Computed values

trigonal Mg2ZnS3 [P-3m1], (11-20) surface, 5.4 Å slab by HSE06@PBE (remark: doubtful: the step to a band edge, which was taken from another method's bands, may not hold here) → computed lowest direct bandgap 1.384 eV
wurtzite boron phosphide by HSE06@PBE → computed energy band gap 1.76 eV; vs observed: BP (adamantine, F-43m): band gap = 2.0 eV (300 K)
TiMo3S8 [P-6m2] by rev-vdW-DF2 → electronic density of states near the Fermi level (within about 0.4 eV) 0.152 states/eV per atom
In4AlGaSe6, sheet by GGA-PBEsol → formation energy per atom -0.51 eV per atom
HfO2 [P42/nmc], (100) surface, 5.4 Å film by HSE03 → electron affinity χ 1.67 eV; vs observed: HfO2 (phase not stated): electron affinity = 2.5 eV
trigonal NbWMo [P3m1], (11-20) surface, 9.0 Å slab by SevenNet-l3i5 (machine-learned potential) → γ_surf 2.54 J/m2
tetragonal Mg3SiO5 [P4/nmm] by rigid-ion Morse (force field) → B_0 146 GPa
monoclinic PtSSe [P2_1/m] by PBE+rVV10L (remark: doubtful: it includes the strain energy of another functional's geometry) → formation energy per atom -0.38 eV per atom
monoclinic Ni3Zn2Sn2 [C2/m], (0 0 1) surface, 4.7 Å slab by LDA → γ_surf 1.61 J/m2
rhombohedral ordered AlP0.75As0.25 [R3m], (11-20) surface, 5.9 Å slab by GGA-PBE → electron affinity χ 5.11 eV
tetragonal Si3CGe2 [I-4m2] by GGA-PBEsol (remark: doubtful) → electronic density of states near the Fermi level (within about 0.4 eV) 0.136 states/eV per atom
ScInSb4Se8Br2, two-dimensional crystal by HSE (remark: doubtful: it includes the strain energy of another functional's geometry) → mixing energy relative to isostructural InSb2Se4Br and ScSb2Se4Br sheets 6.305 meV atom⁻¹
CdI2-type GeI2 [P-3m1], sheet, 1 layer by rev-vdW-DF2 → cleavage energy 0.21 J/m2
rhombohedral WSSe [R3m], two-dimensional crystal, thickness 1 layer by vdW-DF-cx (remark: doubtful) → electron affinity χ 3.39 eV
BSb (boron antimonide), Si(B) in a sheet, 1-in-16 replacement by RPBE (remark: doubtful) → ionisation energy 4.47 eV
tetragonal Li2CrF6 [P4_2/mnm] by GGA-PBEsol → cell parameter a 4.578 Å, lattice parameter c 8.839 Å, density ρ 3.224 g/cc, mean distance to the closest neighbouring atom 1.863 Å, minimum interatomic distance 1.816 Å
scheelite-type silver perrhenate by GGA-PBE → density ρ 6.578 g/cc, cell parameter a 5.587 Å; vs observed: density = 6.933 g/cm³, a = 5.378, c = 11.805 Å (scheelite)
monoclinic Nb2W2SSe7 [Pm] by GFN1-xTB (tight binding) → B_0 55 GPa
umangite (Cu3Se2) by GGA-PBE → atomic volume 17.9 A^3/atom; vs observed: volume = 17.56 Å³/atom (diffraction)
beta-silicon nitride, (0001) surface, 7.3 Å slab by PBE+D3 (remark: doubtful: it includes the strain energy of another functional's geometry) → γ_surf 2.95 J/m2; vs observed: Si3N4 (phase not stated): mean surface energy = 1.8 J/m² (clean powder surface)
monoclinic HfZr2TiO8 [Pm], neutral H(i), 24-atom supercell by GGA-PBE → M_tot per cell 1 μ_B
tetragonal LaAlGe (lanthanum aluminum germanide) [I4_1md], (1 1 0) surface, 4.6 Å slab by GGA-PBE → mean distance to the closest neighbouring atom 2.703 Å, z_max − z_min of the slab's atomic positions 3.164 Å, minimum interatomic distance 2.493 Å
monoclinic Y2Sc2InN5 [C2/m] by LDA → cell parameter a 10.73 Å, cell length b 3.278 Å, lattice parameter c 8.041 Å, density ρ 6.061 g/cc, mean distance to the closest neighbouring atom 2.264 Å, conventional-cell β 118.7 deg
Ag2BiO3 [Pc], Pd substituting for Ag (site 1 of 4), 1 in 8 by r²SCAN+D3(BJ) → computed width of the largest electronic gap close to E_F 0.872 eV, computed ε(lowest unoccupied) − ε(highest occupied) 0.000 eV; vs observed: Ag2BiO3 (Pnn2): optical gap = 1.25 eV (roughly, at an unstated temperature, by spectroscopic ellipsometry, on a polycrystal)